| formula | symmetry | system | observed | functional | volume [Å³ per atom] |
|---|---|---|---|---|---|
| hexagonal niobium disilicide | - | -1.5% biaxial strain in the (10-10) plane | unstrained NbSi2 (P6222): volume = 14.60 Å³/atom (diffraction) | DFT (r2SCAN) | 14.2 |
| Cs4Rb4ZnHgBi4 | C2/m | at 1.5 GPa | - | r²SCAN+D3(BJ) | 47.3 |
| Pb2HgS3 | Immm | - | - | vdW-DF-C09 | 24.4 |
| VAu2 | Cmcm | -4.5% uniaxial strain along [100] | unstrained VAu2 (Cmcm): volume = 15.93 Å³/atom (diffraction) | DFT-PBEsol | 15.7 |
| Ca5Ir3S12 | P-62m | +0.8% uniaxial strain along [1-100] | - | DFT (r2SCAN) | 20.4 |
| HfZrIr6B | F-43m | +3% biaxial strain in the (001) plane | - | DFT (r2SCAN) | 15.1 |
| HfZrSi4C6 | Cm | +2% biaxial strain in the (001) plane | - | SevenNet-l3i5 (machine-learned potential) | 12.3 |
| LiLuCl4 | I41/a | - | - | SCAN | 21.6 |